3R-WS2 [R3m], -1.5% biaxial strain in the (0001) plane
functional: PBE+D3(BJ)
remark: without LO-TO splitting
top zone-centre optical mode: 438 1/cm
expt.: unstrained WS2 (P63/mmc): highest zone-centre phonon = 438.3 cm⁻¹ (powder, 300 K, infrared reflectance)

SnCdO2 [Cm, monoclinic]
functional: rVV10
average volume per atom: 16.6 Å³/atom

MnTe2 [Pa-3]
functional: DFT-PBE
average volume per atom: 24.8 Å³/atom
expt.: volume = 27.89 Å³/atom (diffraction)

HfSnN2F2 [P-4m2]
functional: DFT-PBEsol
average volume per atom: 11.7 Å³/atom

FePtNi2 [R-3m]
functional: PET-OMat-S (machine-learned potential)
Voigt–Reuss–Hill shear modulus: 81.10 GPa
Hill-averaged Young's modulus: 214.2 GPa
elastic tensor component C11: 337.8 GPa
elastic tensor component C12: 146.2 GPa
elastic tensor component C13: 122.8 GPa
elastic tensor component C33: 335.7 GPa

SiGe [Ama2, orthorhombic], uniaxially strained by -1.6% along [100]
functional: PET-MAD-S 1.6 (machine-learned potential)
softest optical mode frequency at q = 0 (negative if unstable): 76.02 1/cm

LiPtF6 [R-3, rhombohedral], biaxial ε∥ = +1.5%, (0001) plane
functional: DFT-PBE
average volume per atom: 13.1 Å³/atom

InB3N3P [P3m1, trigonal]
functional: r²SCAN+rVV10
density of states within about 0.2 eV of the Fermi energy: 0.238 states/eV per atom